{"formula": "Yb2OsIr", "sg": "Fm-3m", "case": "(111) surface", "xc": "r²SCAN+rVV10", "surface energy γ [J/m2]": 2.2}
{"formula": "RbBaH3", "sg": "R-3", "xc": "an estimate of Eu²⁺'s light (r²SCAN+U ΔSCF and a learned potential's force constants, scaled to measurement)", "estimated Eu²⁺ 5d–4f emission energy [eV]": 1.53}
{"formula": "GaCr3B4", "sg": "Pmmm", "xc": "r2SCAN", "ρ [g cm⁻³]": 6.33, "signed distance to the hull of all other phases (positive above) [meV/atom]": 62, "cohesive energy per atom [eV per atom]": 5.04, "total DOS at the Fermi energy [per eV per atom]": 0.20}
{"formula": "chloromagnesite (MgCl2)", "xc": "r2SCAN", "volume per atom [Å³/atom]": 23, "observed": "volume 21.88 Å³/atom (diffraction)"}
{"formula": "Os2BaB2(001) surface", "sg": "I4/mmm", "xc": "r2SCAN", "vacuum work function [eV]": 1.8}
{"formula": "glaserite-type Na2BaMgP2O8", "sg": "P-3m1", "xc": "r2SCAN", "heat of formation [eV per atom]": -2.8}
{"formula": "(110) GaP substrate covered with 1 atomic planes of ZnSe followed by Rh", "xc": "LDA", "electron barrier height [eV]": 1.79, "log₁₀ of the areal density of midgap states [per eV and cm²]": 13.93, "separation work [J/m2]": 1.55}
{"formula": "LuRuGa", "sg": "Pnma", "xc": "r2SCAN", "ρ [g cm⁻³]": 10.66, "signed distance to the hull of all other phases (positive above) [meV/atom]": 16, "cohesive energy per atom [eV per atom]": 5.07, "total DOS at the Fermi energy [per eV per atom]": 0.60}